Simulation summary

Within r2SCAN meta-GGA, Ba2CuZn (space group R3m, no. 160) (at a pressure of 1.5 GPa) is found to have a volume of 34.8 Å³/atom.
Within PET-OMat-S (machine-learned potential), Zr2NbIr2 (space group Immm, no. 71) is found to have a bulk modulus of 176 GPa.
LiZrSe2 (space group P-3m1, no. 164) (-0.75% strain applied along the [0001] axis) was studied in r2SCAN meta-GGA, where its average lateral strain equals 0.122 %.
Pb2SnS2Te (space group P3m1) was studied in PET-MAD-S 1.6 (machine-learned potential), where its C44 equals 38.06 GPa, its isotropic Poisson ratio (VRH) equals 0.291, its v_L (polycrystal) equals 3.402 km/s, its speed of sound (shear waves, polycrystal) equals 1.847 km/s and its Debye temperature from elastic wave velocities equals 200.4 K.
CuAu3In8 (space group Pm-3m, no. 221) was studied in WC, where its DOS within ~0.4 eV of E_F equals 0.324 states/eV per atom.
MgCuGa (space group P-62m, no. 189) (keeping the MgCuAl lattice) was studied in HSE06 hybrid DFT, where its DOS within ~0.2 eV of E_F equals 0.260 states/eV per atom.
Within r2SCAN+D3(BJ)-ATM, Hg5Se4Te (space group R3m, no. 160) (+2.4% strain applied along the [0001] axis) is found to have a total energy per atom referenced to zero strain of 2.990 meV/atom and an applied uniaxial stress (σ > 0 for tension) of 1.343 GPa.
Within r2SCAN meta-GGA, TiNb2Ru (space group F-43m, no. 216) (at a pressure of 9 GPa) is found to have a wavenumber of the lowest-lying optical phonon at the Brillouin zone centre (negative if imaginary) of 199.2 cm⁻¹.
Within r2SCAN meta-GGA, PtSn (space group Pnma, no. 62) is found to have a ΔE_f of -0.53 eV/atom. Measurements on PtSn (P63/mmc) find a formation enthalpy of -0.607 eV per atom (give or take 0.022, at 298 K, by direct calorimetry).
Ti5AgAl4 (space group P4/mmm, no. 123) was studied in HSE06 hybrid DFT, where its DOS within ~0.2 eV of E_F equals 0.587 states/eV per atom.
Within r2SCAN+rVV10, VPd7 (space group Fm-3m, no. 225) is found to have a total magnetic moment per atom of 0.17 μB/atom.
Within rVV10, Au2P2TeSe3 (space group P1, no. 1) is found to have a ΔE_f of 0.02 eV/atom.